First-principles data

Mn3IrGe (P213, no. 198); r2SCAN meta-GGA (remark: the magnetic order is undecided); largest site-resolved magnetic moment: 3.91 μB; saturation magnetization: 0.56 T; magnitude of the spin polarisation P at the Fermi energy: 12 %; energy gain of the FM state over the most stable alternative spin configuration: -39 meV per magnetic atom; vs experiment: ordered moment = 3.39 μB (for Mn, powder neutron diffraction)
CaFe2O4-type strontium yttrium oxide; an estimate of Ce³⁺'s light (PBEsol ΔSCF and a learned potential's force constants); estimated ΔE_Stokes(Ce³⁺): 0.27 eV; estimated FWHM of each of the two Ce³⁺ emission bands at 300 K: 222 meV
SrCaSn (Pnma), (100) surface; r2SCAN+rVV10; surface energy: 0.74 J/m^2
(001)-oriented CsK3Li12Si4O16 surface (I4/m, no. 87); r2SCAN meta-GGA; IP: 4.63 eV
SrGaAs (Pnma); r2SCAN meta-GGA; magnetic moment: 0.00 μB per atom
Sc3Te (Cmcm, no. 63); DFT (PBEsol); bulk modulus B0: 71 GPa
Tl4Nb4O13 (R3m, no. 160); r2SCAN meta-GGA; calculated density: 7.69 g/cm^3; cohesive energy Ec: 5.58 eV per atom; total DOS at the Fermi energy: 0.035 per eV per atom
La4Ga6O15 (Ima2), (100) surface; r2SCAN meta-GGA; surface energy: 1.26 J/m^2
cubic Sc2O3 (Ia-3), (111) surface; DD-RSH-CAM, as a correction to r2SCAN; ionisation energy (DD-RSH-CAM): 8.26 eV; EA (DD-RSH-CAM): 1.03 eV
La3AlSe6 (Cmc21, no. 36); r2SCAN meta-GGA; calculated density: 5.14 g/cm^3; decomposition energy ΔEd (compound minus competing phases): 6 meV/atom; cohesive energy Ec: 5.08 eV per atom
CaLaCoNbO6 (Pc, no. 7); r2SCAN+U; elastic shear modulus: 67 GPa; elastic modulus: 177 GPa
monazite-type yttrium phosphate; HSE06 hybrid DFT; calculated minimum direct band gap: 7.63 eV; calculated band gap including spin-orbit coupling: 7.62 eV; vs experiment: YPO4 (I41/amd): optical gap = 8.55 eV (powder, 7 K, exciton peak in VUV luminescence excitation spectrum)
LiCdBO3 (P-1); r2SCAN+rVV10; magnetic moment: 0.00 μB per atom
(023)-oriented Zr3AuS surface (Cmcm, no. 63); r2SCAN+rVV10; work function: 3.98 eV
Cu2ZrSn (P63/mmc), (10-11) surface; r2SCAN meta-GGA; surface energy: 1.55 J/m^2
KYMnWO6 (P21, no. 4); r2SCAN+U; bulk modulus B0: 117 GPa
NaGe3P3 (Pmc21); r2SCAN meta-GGA; ε_elec from r2SCAN: 8.45
In5As3Se3 (Cm, no. 8), neutral point defect V_Se, Se-rich regime; r2SCAN+rVV10; formation energy E_f: 2.46 eV
TiSe5 (Cmcm, no. 63); rev-vdW-DF2; calculated band gap: 0.00 eV
Pb7CuSn8Te16 (P1, no. 1); HSEsol; magnetic moment: 0.00 μB per atom
LaMg2Si2 (P4/mmm); r2SCAN meta-GGA; bulk modulus B0: 69 GPa
LiCuIn2S4 (I-4, no. 82); r2SCAN meta-GGA (remark: no self-trapped carrier was found); stabilisation energy of the self-trapped hole relative to the delocalised hole: 0.00 eV
Ti8W2Ir (C2/m, no. 12); r2SCAN meta-GGA (remark: the magnetic order is undecided); largest site-resolved magnetic moment: 0.22 μB; saturation magnetization: 0.00 T; magnitude of the spin polarisation P at the Fermi energy: 0.00 %; energy gain of the FM state over the most stable alternative spin configuration: -2 meV per magnetic atom
(110)-oriented Heusler CuAuZn2 surface; DFT (PBEsol); surface energy: 1.17 J/m^2